Simulation summary

spinel CdCr2Se4 (Fd-3m)
functional: PBEsol
maximum local spin moment: 2.951 Bohr magnetons

CrF₃ (R3̄c), (101̄0) surface, film 4.3 angstroms in thickness
functional: r2SCAN
maximum local spin moment: 2.394 Bohr magnetons

CdCoC2O6 (R-3)
functional: PBEsol+U
maximum local spin moment: 2.580 Bohr magnetons

fct FePt, (110) surface, film 11.4 angstroms in thickness
functional: PBEsol
maximum local spin moment: 3.055 Bohr magnetons

VNbO₄ (Pmma)
functional: r2SCAN
maximum local spin moment: 1.622 Bohr magnetons

O3-type NaCrS₂ (R3̄m), (112̄0) surface, film 3.5 angstroms in thickness
functional: r2SCAN
maximum local spin moment: 2.727 Bohr magnetons

LaYAl₂O₆ (R32), Y-site Zr (ZrY), sublattice concentration 1/4
functional: PBE
remark: doubtful
maximum local spin moment: 0.632 Bohr magnetons

CrSBr (Pmmn), sheet, 1 layer thick
functional: rVV10
maximum local spin moment: 2.691 Bohr magnetons

InAl₄Sb₅ (P1), neutral missing Al atom (VAl) (site 3 of 4), supercell size: 30 atoms
functional: PBEsol
maximum local spin moment: 0.083 Bohr magnetons

HfSn₂SiO₈ (Cmmm), O-site N (NO) (next to 1 Si), sublattice concentration 1/16
functional: PBEsol
remark: doubtful
maximum local spin moment: 0.546 Bohr magnetons

Sn₂BrI₃ (P3m1), neutral missing Sn atom (VSn) (next to 6 I), supercell size: 24 atoms
functional: r²SCAN+rVV10
maximum local spin moment: 0.142 Bohr magnetons

cubic perovskite KNiF₃
functional: PBE
maximum local spin moment: 1.568 Bohr magnetons
experiment: ordered moment 1.9 μB (perovskite, for Ni, neutron diffraction)

MnZn3 (P63/mmc), (0001) surface, 8.7 Å film
functional: vdW-DF
maximum local spin moment: 3.864 Bohr magnetons

VCrBr₆, sheet
functional: PBE
maximum local spin moment: 2.797 Bohr magnetons

LiCrPBr (P3m1)
functional: PBEsol
maximum local spin moment: 2.920 Bohr magnetons

MgNi₂O₄ (I4₁/a)
functional: PBE
maximum local spin moment: 0.744 Bohr magnetons

Mn₂SSe (R3̄m)
functional: PBEsol
maximum local spin moment: 3.911 Bohr magnetons

MnO (R3̄m)
functional: vdW-DF
maximum local spin moment: 4.296 Bohr magnetons
experiment: ordered moment 4.7 μB (NaCl type, rhombohedrally distorted, for Mn)

In₃GaSe₄ (P3m1), neutral missing Ga atom (VGa), supercell size: 32 atoms
functional: r²SCAN+rVV10
maximum local spin moment: 0.094 Bohr magnetons

Cu₂CoO₃ (Pmmn), (100) surface, film 3.8 angstroms in thickness
functional: PBE
remark: not the ground state
maximum local spin moment: 1.845 Bohr magnetons

rhombohedral CrBr₃, sheet, 2-layer stack
functional: PBE
maximum local spin moment: 2.761 Bohr magnetons

CeAgZnAs₂ (P3m1)
functional: r2SCAN
maximum local spin moment: 0.956 Bohr magnetons

SnSSe (P3m1), Se-site Bi (BiSe), (0001)-oriented, in-plane biaxial strain of -1.2%, 1 of 9 sites doped
functional: HSEsol
maximum local spin moment: 0.267 Bohr magnetons

AlFeP₂S₆, sheet
functional: LAK
maximum local spin moment: 2.988 Bohr magnetons

rock-salt RbBr (Fm3̄m), neutral missing Br atom (VBr), supercell size: 32 atoms
functional: PBEsol
maximum local spin moment: 0.016 Bohr magnetons

CuFeTi₂O₆ (R3)
functional: r2SCAN
maximum local spin moment: 3.816 Bohr magnetons

alpha-TiCl3 (R-3)
functional: HSE06
maximum local spin moment: 0.886 Bohr magnetons

ScInAl₂N₄ (P3m1), neutral missing Sc atom (VSc), supercell size: 32 atoms
functional: r2SCAN
remark: doubtful
maximum local spin moment: 0.568 Bohr magnetons

Mg₂MnB₆ (C2/m), (001) surface, film 18.6 angstroms in thickness
functional: PBE
remark: doubtful: the result may have an error that comes from the set-up or the analysis
maximum local spin moment: 2.612 Bohr magnetons

H2NiO2 (P-3m1)
functional: rev-vdW-DF2
maximum local spin moment: 1.587 Bohr magnetons
experiment: ordered moment 2 μB (beta, brucite type, powder, for Ni, neutron diffraction)

BaMoAs₂O₈ (C2/m)
functional: PBE
maximum local spin moment: 0.995 Bohr magnetons

TiNbO₄ (Cmmm)
functional: PBEsol
maximum local spin moment: 0.176 Bohr magnetons